HSE06+D3 gives CuNCO [P21/m, no. 11] ((001) in-plane biaxial strain of +1.5%) a volume of 14.8 Å³ per atom.

r²SCAN predicts that SrPb4Te2Se3 [Cm, no. 8] has a volume of 32.2 Å³ per atom.

B3LYP gives MgHg2Te3 [Cc, no. 9] a volume of 36.7 Å³ per atom.

r²SCAN gives Sr2RuZnO6 [C2/m, no. 12] a volume of 12.3 Å³ per atom.

r2SCAN+D3(BJ) gives C10H12As2 [P-1, no. 2] a volume of 10.6 Å³ per atom.

r2SCAN+rVV10 gives α-nickel molybdate a volume of 12.0 Å³ per atom.

revTPSS gives LiBeP [P63/mmc] a volume of 13.9 Å³ per atom. As measured, LiBeP (P4/nmm) has a volume of 13.15 Å³/atom (diffraction).

PET-OMat-S (machine-learned potential) gives Ir5Ge2Si3 [P2/m] (at 4.5 GPa) a volume of 13.9 Å³ per atom.

PET-OMAD-S (machine-learned potential) predicts that La4AgAuGa4 [Cm, no. 8] has a volume of 23.9 Å³ per atom.

rVV10 gives Zr8Rh [I4/mmm, no. 139] a volume of 22.0 Å³ per atom.

SevenNet-0+D3(BJ) (machine-learned potential) predicts that Be2CuScTe4 [Ama2, no. 40] has a volume of 25.5 Å³ per atom.

PET-OMAD-S (machine-learned potential) gives AgSnSb [P3m1, no. 156] a volume of 24.3 Å³ per atom.